First-principles data

formula	symmetry	case	functional	remark	result	experiment
LaY5Bi6	C2/m	(010) surface, 20.0 Å film	DFT (r2SCAN)	-	work function Φ 3.9 eV	-
Al2SiS	I-42d	-	DFT-LDA	-	hole effective mass (harmonic mean over directions) 0.578 m0; Voigt–Reuss–Hill shear modulus 34.34 GPa; Young's modulus E in the Hill approximation 88.80 GPa; c11 99.07 GPa; c12 60.52 GPa; c13 54.57 GPa	-
K2NaBP2	C2/m	-	DFT (r2SCAN)	-	volume 27 Å^3/atom	volume = 27.16 Å³/atom (diffraction)
Ta5MoSi8	Amm2	-	DFT-LDA	doubtful: it includes the strain energy of another functional's geometry	ΔE_mix vs. I4/mmm Mo3Si4 and I4/mmm Ta3Si4 -0.271 meV/atom	-
Ca2Ir2GaAl	C2/c	-	DFT (PBEsol)	-	formation energy -0.6 eV/atom	-
HfTiMoCu	P4mm	(1 1 0) surface plane, t_film = 4.6 Å	hybrid DFT (HSE06)	-	electronic density of states near the Fermi level (within about 0.2 eV) 0.734 states/eV per atom	-
RbLi2AcBi2	P-3m1	(11-20) surface plane, t_film = 9.8 Å	HSE03	-	IP 3.5 eV	-
Ra2MgSb2	Ibam	neutral antimony vacancy, 30-site supercell, all Δμ = 0 relative to the elemental phases	DFT-LDA	doubtful: it includes the strain energy of another functional's geometry	energy of formation 3.2 eV	-